Within GGA-PBEsol, antifluorite SnMg2 (-1% equibiaxial strain in (001)) is found to have a volume per atom of 25.3 A^3/atom. In experiments on unstrained SnMg2 (Fm-3m), the volume is 25.80 Å³/atom (diffraction).